Calculated properties

B2NiO6Sn (space group R-3), V_O^{×} | r²SCAN+U | net magnetic moment of the vacancy supercell relative to the pristine supercell: 0.00 μ_B
Nb4RuTa4 (space group I4/mmm), (301) facet | DFT (r2SCAN) | surface formation energy: 2.53 J/m²
Sc2MgGe2 (space group P4/mbm), (211) surface | DFT (r2SCAN) | surface formation energy: 1.28 J/m²
η-Nb3Fe3N (space group Fd-3m), (110) surface | DFT (r2SCAN) | surface formation energy: 2.67 J/m²
AgO8TmW2 (space group P2/c), (010) facet | G0W0@r²SCAN, with the vacuum from r²SCAN (remark: 4f levels left out) | G0W0 ionization potential: 7.11 eV | E_vac − E_CBM (G_0W_0): 3.69 eV
Ga3Mg3Ni (space group C2/m), (113) facet, nonmagnetic calculation | DFT (r2SCAN) | work function: 4.01 eV
AlGa7Sb8 (space group F-43m) | r²SCAN+rVV10 | G-modulus: 34 GPa | Young's modulus: 86 GPa
Ba4ZnSn11O16 (space group Pm) | r²SCANh | formation energy: -1.82 eV/atom
MoNiP (space group Pnma), (112) facet, nonmagnetic calculation | DFT (r2SCAN) | surface formation energy: 1.55 J/m²
Cu2Ta (space group P6/mmm) | DFT (r2SCAN) | energy cost of the most favourable interchange of two atoms of different species: 2.41 eV
Be2AlO2N (space group Cmc21) | hybrid DFT (HSE06) | theoretical Eg^dir: 7.00 eV | ρ_calc: 3.17 g/cm^3 | formation energy with respect to competing phases: 98 meV atom⁻¹
Ba15Cu32O32Sr (space group I-4m2), (103) facet | DFT (r2SCAN) | surface formation energy: 0.75 J/m²
KMgBO3 (space group P213) | r²SCAN+U, scaled to measurement | r2SCAN+U-derived photon energy of Mn(II) emission: 1.94 eV
KRbTe2 (space group Pmc21) | HSEsol | formation energy: -0.93 eV/atom
Mg3MoO6 (space group R3) | G0W0@r²SCAN | theoretical difference between the direct and fundamental G0W0 band gaps without excitonic effects: 0.18 eV
CNb2Ti (space group C2/m), (001) facet | RPBE | DFT-RPBE adsorption energy Ead of molecularly adsorbed N2: -3.46 eV
GdNiC2 (space group Amm2), (101) surface | DFT (r2SCAN) | surface formation energy: 1.71 J/m²
AsInO3 (space group R3m), (11-20) facet | DFT (r2SCAN) | surface formation energy: 0.89 J/m²
Be2Se3Zn (space group Cc), P_Se | r²SCAN, against HSE06's band edges | acceptor level above the VBM: 0.92 eV | min(ET − EV, EC − ET) for the deepest defect level: 0.92 eV
CsScSe2 (space group R-3m) | r²SCAN+rVV10 | G-modulus: 27 GPa | Young's modulus: 68 GPa
Cd4HgTe5 (space group R3m) | hybrid DFT (HSE06) | theoretical Eg: 1.03 eV [experiment: Cd4HgTe5 (alloy, F-43m): band gap = 1.05 eV (300 K, optical transmission)]
AsBr4Cs (space group C2/m) | hybrid DFT (HSE06) | theoretical Eg^dir: 3.45 eV | theoretical SOC-corrected band gap: 3.29 eV
Ag8Se (space group I4/mmm), (211) surface | r²SCAN+rVV10 | surface formation energy: 1.05 J/m²
Y5Si3 (space group P63/mcm), (11-22) surface | r²SCAN+rVV10 | work function: 3.29 eV [experiment: Y5Si3 (P63/mcm): work function = 3.5 eV]